DFT results

compound & space group & theory & result & experiment \\
\hline
La₂ZrS₅ & #62 & DFT-r2SCAN & lattice constant a 11.608 Å; lattice constant b 8.232 Å; lattice constant c 7.449 Å & a = 11.478, b = 8.201, c = 7.38 Å (100 K, diffraction, on the paper's own axes) \\
monoclinic HfO₂ & - & BEEF-vdW & lattice constant a 5.165 Å; lattice constant b 5.215 Å; lattice constant c 5.358 Å; cell angle β 99.46 degrees & a = 5.116, b = 5.172, c = 5.295 Å (on the paper's own axes) \\
BiTeI & #156 & DFT-HSE06 & lattice constant a 4.384 Å; lattice constant c 7.425 Å & a = 4.31, c = 6.83 Å (CdI2 type (C6)) \\
rhombohedral Bi & - & r2SCAN+D3 & lattice constant a 4.515 Å; lattice constant c 12.082 Å & a = 4.546, c = 11.862 Å (α, 298 K, hexagonal cell, average of several determinations) \\